Computed values

* trigonal MgCdHgS3 in P3m1, trigonal: PBEsol mean atomic volume 24.2 Å^3/atom
* hexagonal Al3Ta3N8 in P-6, hexagonal: PBE calculated smallest direct gap 1.730 eV
* wurtzite InP in P63mc, at 3 GPa: MACE-MPA-0 (machine-learned potential) mean atomic volume 25.6 Å^3/atom [measured: InP (F-43m) at ambient pressure: volume 25.27 Å³/atom (diffraction)]
* trigonal CaZn2P2 in P-3m1, trigonal, ε = -3% along [0001], all other strain components zero: HSE06@PBE calculated smallest direct gap 1.679 eV
* tetragonal SeO2 in P4_12_12, tetragonal: SevenNet-l3i5 (machine-learned potential) mean atomic volume 16.2 Å^3/atom [measured: SeO2 (P42/mbc): volume 14.65 Å³/atom (173 K, diffraction)]
* orthorhombic TiSi2O6 in C222, orthorhombic, constrained to the GeSi2O6 lattice: r²SCAN calculated band-gap energy 4.99 eV
* tetragonal Pt2NCl in P4_2, tetragonal, +1.5% (001) biaxial strain: PBE calculated band-gap energy 0.00 eV
* rhombohedral Ge3Si in R3m, rhombohedral, -0.75% (0001) biaxial strain: LDA mean atomic volume 20.9 Å^3/atom
* tetragonal ScCo4Al8 in I4/mmm, tetragonal, +0.8% (110) biaxial strain: PET-OMat-S (machine-learned potential) elastic strain energy 1.354 meV/atom, average of the two in-plane principal stresses (tension taken as positive) 1.928 GPa
* trigonal Sr3NiNb2O9 in P-3m1, trigonal: r²SCAN net spin moment 0.13 μ_B/atom
* VF2 in P42/mnm: HSE06 largest atomic spin magnetic moment 2.732 Bohr magnetons
* trigonal ZrReS3Te in P3m1, trigonal, +2.4% (0001) biaxial strain: PBE+D3(BJ) cell length a 3.474 Å, c-axis length 12.32 Å, ρ_calc 6.462 g/cm3, ⟨dNN⟩ 2.540 Å, minimum first-shell distance around Te 2.915 Å, longest Te–neighbour distance in the first coordination sphere 2.915 Å
* tetragonal SrPbTi2O6 in P4/mmm, tetragonal: GW (G0W0@PBE) calculated smallest direct gap 3.207 eV
* GeS, free-standing 2D crystal, uniaxially strained by +1.5% along a shortest lattice vector, transverse dimensions unchanged: PBE elastic strain energy 1.016 meV/atom, uniaxial stress as force per unit width (positive for tension) 0.599 N/m
* Ga2TeSe in P63mc: PBE0@PBE calculated smallest direct gap 1.505 eV [measured: GaTe0.5Se0.5 (alloy, monoclinic, C2/m): band gap 1.8 eV (nanostructure, photoluminescence)]
* TiNiCu in I4mm: r²SCAN calculated band-gap energy 0.00 eV
* rhombohedral BaBiO3: PBEsol mean atomic volume 16.5 Å^3/atom [measured: volume 16.52 Å³/atom (diffraction)]
* monoclinic GaAl2N3 in Cm, monoclinic, ordering with Cm symmetry, 50% of pairs unlike: r²SCAN calculated band-gap energy 3.94 eV [measured: GaAl2N3 (alloy, P63mc): band gap 4.87 eV (film, optical transmittance and reflectance)]
* trigonal NbW3CrN5 in P3m1, trigonal, -1% (0001) biaxial strain: PET-OMat-S (machine-learned potential) elastic strain energy 3.707 meV/atom, average of the two in-plane principal stresses (tension taken as positive) -5.934 GPa
* rhombohedral MnS in R-3m, rhombohedral, uniaxial strain ε = +1.6% along [0001]: PBE net spin moment 0.00 μ_B/atom
* trigonal TiMoS2Se2 in P3m1, trigonal, uniaxial strain ε = -1.5% along [1-100]: PBE+D3(BJ) cell length a 3.253 Å, c-axis length 12.21 Å, ρ_calc 5.377 g/cm3, ⟨dNN⟩ 2.443 Å, minimum first-shell distance around S 2.388 Å, longest S–neighbour distance in the first coordination sphere 2.417 Å
* monoclinic HfSiO4 in P2, monoclinic: PBEsol ΔEf -2.98 eV/atom [measured: HfSiO4 (hafnon (zircon structure), I41/amd): formation enthalpy -2050.6 kJ/mol (298 K, drop solution calorimetry)]
* triclinic Be10ZnCdO12 in P1, triclinic, +3% biaxial strain in (010), no Poisson relaxation: PBE calculated smallest direct gap 2.937 eV
* trigonal CoNiCu2 in P3m1, trigonal, -3% (0001) biaxial strain: PBE strain perpendicular to the (0001) plane 1.916 %
* tetragonal Pb3HfNb2O9 in P4/mmm, tetragonal: PBE mean atomic volume 13.9 Å^3/atom
* orthorhombic AlBSb2 in Pmma, orthorhombic: LDA ΔEf 0.73 eV/atom
* monoclinic HfTiV2N4 in P2/m, monoclinic: GFN1-xTB (tight binding) (remark: doubtful: it relaxed to a cell whose proportions differ from the given one's by over 8%; without LO-TO splitting) top zone-centre optical mode 518 1/cm
* Zr5Al2C3 in R-3m, +3% uniaxial strain along [11-20]: PET-OMAD-S (machine-learned potential) elastic strain energy 9.597 meV/atom, applied uniaxial stress (σ > 0 for tension) 6.493 GPa
* Mg4MnO5 in R-3m, -1.6% uniaxial strain along [0001]: PBE cell length a 3.044 Å, c-axis length 36.72 Å, ρ_calc 3.926 g/cm3, ⟨dNN⟩ 2.131 Å, minimum first-shell distance around Mg 2.114 Å, longest Mg–neighbour distance in the first coordination sphere 2.131 Å
* cubic Na3SI in Pm-3m, cubic: PBE+D3(BJ) mean atomic volume 28.4 Å^3/atom
* sillimanite (Al2SiO5) in Pnma, orthorhombic, +0.8% (100) biaxial strain: PBEsol mean atomic volume 10.5 Å^3/atom [measured: unstrained Al2SiO5 (Pnma): volume 10.35 Å³/atom (diffraction)]
* fluorite-type Al2Cu: SCAN D(E) averaged from about 0.2 eV below to about 0.2 eV above EF 0.267 states/eV per atom, mean carrier speed at the Fermi energy 11.90 10⁵ m/s